Simulation summary

* silver bifluoride (space group R-3m): PET-OMAD-S (machine-learned potential) (remark: without LO-TO splitting) maximum zone-center phonon frequency (no LO-TO splitting) 1629 cm-1
* D022-TiGa<sub>3</sub>: PET-OMAD-S (machine-learned potential) volume 15.2 Å³ per atom; vs expt.: volume 15.75 Å³/atom (diffraction)